Os2FeAl (space group P-3m1) by DFT (r2SCAN) -> mean atomic volume 13.6 Å³ per atom
monoclinic FeAsTe (space group No. 14) by DFT (r2SCAN) -> mean atomic volume 17.9 Å³ per atom
W4Sb2Se11 (space group R3) by optB86b-vdW -> mean atomic volume 25.1 Å³ per atom
hexagonal intermetallic TiNiSn (space group No. 186) by DFT (r2SCAN) -> mean atomic volume 17.0 Å³ per atom [measured: TiNiSn (F-43m): volume 17.47 Å³/atom (diffraction)]